DFT results

| crystal | symmetry | case | method | result | experimental value |
|---|---|---|---|---|---|
| CaAsP2 | P-1 | - | DFT-HSE06 | bulk modulus 52 GPa | - |
| CoNi7 | Fm-3m | - | r2SCAN+rVV10 | formation energy 0.00 eV per atom | - |
| Fe2Co5Ni5 | C2/m | - | DFT-PBEsol | volume 10.5 Å³ per atom | - |
| C34H22S4 | C2/m | at p = 0.5 GPa | rVV10 | volume 10.5 Å³ per atom | C34H22S4 (C2/m) at ambient pressure: volume 11.16 Å³/atom (150 K, diffraction) |
| ordered Tl2Se2.5Te0.5 | I4/m | at p = 1 GPa | DFT-r2SCAN | change in volume -2.496 % | - |
| BaOsF6 | R-3m | at p = 10 GPa | DFT-PBEsol | volume 12.9 Å³ per atom | - |
| HfZrSi2O8 | P422 | - | DFT-r2SCAN | formation energy -3.36 eV per atom | - |
| Sc6Bi2SbS3 | C2/m | - | PET-OMat-S (machine-learned potential) | lowest optical phonon at the zone centre (negative if imaginary) 65.37 cm⁻¹ | - |
| K3Ba6SbP2O3 | C2/m | - | DFT (LDA) | mean electron effective mass 0.17 electron masses | - |
| Cu2Co2Al7 | C2/m | - | MACE-MPA-0 (machine-learned potential) | bulk modulus 121 GPa | - |
| ordered Mg0.375Hg0.625S | R3m | at p = 3 GPa | DFT-HSE06 | change in volume -4.511 % | - |
| SnPb5S3Te3 | Cm | - | PET-OMat-S (machine-learned potential) | formation energy -0.42 eV per atom | - |